Within PBE, rhombohedral Y₂Co₃Zn₁₄ in R3̄m, rhombohedral is found to have a largest atomic moment of 0.74 μB, a magnetisation of 0.00 T, a size of the spin polarisation at Fermi level of 0.0 % and a lead of parallel spins over the best other order of -3 meV per magnetic atom.
cubic Tl₂ReF₆ in Fm3̄m, cubic was studied in PBEsol, on the structure from r2SCAN+rVV10, where its electronic permittivity in PBEsol equals 3.13.
BaSr3Fe4O11 in Cmmm was studied in r2SCAN+U, where its largest atomic moment equals 3.84 μB, its magnetisation equals 0.00 T and its lead of parallel spins over the best other order equals -117 meV per magnetic atom.
half-Heusler LiCaP in F-43m was studied in an optimally tuned hybrid (PBE-based), where its calculated excess of the least direct gap over the band gap, by the optimally tuned hybrid equals 0.34 eV, its tuned share of exact exchange at short range equals 27.4 % and its spread of the Wannier function that it's tuned on equals 3.00 Å².
Cs3Zn4Sb5O18 in P321 (compare: mixture) was studied in RPBE against the same mixture, where its energy in RPBE above the mixture of its competing phases equals -25 meV per atom.
hexagonal BaPoTeO₆ in P6̄c2, hexagonal was studied in r²SCAN, where its formation energy equals -1.6 eV/atom.
orthorhombic Y₄Pt₃Zn in Imm2, orthorhombic was studied in r²SCAN, where its formation energy equals -1.1 eV/atom.
beta-TaON in P2₁/c, monoclinic was studied in PBEsol, quasi-harmonic to first order, where its mean linear thermal expansion at 300 K by PBEsol equals 4.3 10⁻⁶/K, its mean linear thermal expansion from 300 to 1000 K by PBEsol equals 5.5 10⁻⁶/K and its mean Grüneisen parameter at 300 K by PBEsol equals 1.31.
tetragonal Tl₃AlF₆ in I4/m, tetragonal was studied in PBE, where its volume equals 18 Å³/atom.
Within spin-polarised G0W0@HSE06, K2NiFeO4 in I-4 (start: HSE06) is found to have a margin from the conduction edge up to the lowest empty d level by G0W0 from HSE06 of 0.00 eV.
Within r2SCAN+rVV10, RbCd4Sb3 in Cmcm is found to have a magnetic moment of 0.0 μB/atom.
Within r2SCANh, tetragonal BiPdO₂Br in I4mm, tetragonal is found to have a magnetic moment of 0.0 μB/atom.
cubic perovskite LaAlO₃ was studied in PBE, where its density equals 6.41 g/cm³, its energy above competing phases equals 8 meV/atom and its cohesive energy equals 6.67 eV/atom. In experiments on LaAlO3 (rhombohedral perovskite, R-3c), the density is 6.51 g/cm³.
orthorhombic Li₂SiO₃ in Aem2, orthorhombic was studied in r²SCAN, where its bulk modulus equals 87 GPa.
PaO2F in P3m1 was studied in r2SCAN+rVV10, where its density equals 8.26 g/cm³ and its cohesive energy equals 7.25 eV/atom.
Within r2SCAN+U, tetragonal Tl₂CoPdF₆ in P4/mmm, tetragonal is found to have a density of 7.62 g/cm³ and an energy above competing phases of 16 meV/atom.
cubic Cs₃PtI in Pm3̄m, cubic was studied in r2SCAN+rVV10, where its formation energy equals -0.7 eV/atom.
Within r²SCAN, tetragonal Cr₃Mn₂Rh in P4/mmm, tetragonal is found to have a largest atomic moment of 3.69 μB, a magnetisation of 0.71 T and a size of the spin polarisation at Fermi level of 47 %.
NbVO3(OH) in P1 was studied in r2SCAN+rVV10, where its formation energy equals -2.4 eV/atom.
Within r²SCAN, CdSO4 in Cmcm is found to have a density of 4.39 g/cm³, an energy above competing phases of -92 meV/atom and a cohesive energy of 4.10 eV/atom. Measurements on CdSO4 (rhombic, Pmn21) find a density of 4.69 g/cm³.
Within r2SCAN, of the electrons alone, orthorhombic PaTaO₅ in Pma2, orthorhombic is found to have a refractive index of 2.175 and a birefringence of 0.040.
Within r2SCAN+rVV10, orthorhombic ordered NiTeBr₀.₅Cl₀.₅ in Pmm2, orthorhombic is found to have a density of 6.03 g/cm³, an energy above competing phases of 120 meV/atom, a cohesive energy of 3.40 eV/atom and a states at Fermi level of 0.38 per eV per atom.
Within PBE, Zr3GeO8 in I-42m is found to have a calculated band gap of 4.0 eV.
trigonal Tl₂S in P3̄m1, trigonal was studied in vdW-DF-cx, where its magnetic moment equals 0.0 μB/atom.
Within r²SCAN, zircon-type LuPO₄ in I4₁/amd, tetragonal is found to have a density of 6.52 g/cm³, an energy above competing phases of -177 meV/atom and a cohesive energy of 6.44 eV/atom. When it is measured, the density is 6.53 g/cm³.
Within a learned potential, in random cells that it relaxed and DFT didn't, cubic Tl₂SrO₄ in Fd3̄m, cubic (pair: Sr Tl) is found to have an ordering energy by a learned potential, in cells that it relaxed and DFT didn't of 37 meV per atom.
orthorhombic Al₂W₃O₁₂ was studied in HSE06, where its formation energy equals -2.4 eV/atom.
rhombohedral TaB₂ in R3̄m, rhombohedral was studied in PBE, where its formation energy equals -0.7 eV/atom. In experiments on TaB2 (P6/mmm), the formation enthalpy is -209.2 kJ/mol (298 K).
cubic Sr₂FeSiO₆ in Fm3̄m, cubic was studied in r2SCAN+U, where its largest atomic moment equals 4.00 μB, its magnetisation equals 0.63 T, its size of the spin polarisation at Fermi level equals 100 % and its lead of parallel spins over the best other order equals 65 meV per magnetic atom.
tetragonal MoN₂H₂ in I4̄2d, tetragonal was studied in r²SCAN, where its calculated band gap equals 0.0 eV.
orthorhombic RbGeBr₃ in P2₁2₁2₁, orthorhombic was studied in r2SCAN+rVV10, where its volume equals 32 Å³/atom. Measurements on RbGeBr3 (Pna21) find a volume of 34.80 Å³/atom (diffraction).
Within HSEsol, cubic Li₃PSe₄ in P4̄3m, cubic is found to have a calculated band gap of 3.1 eV.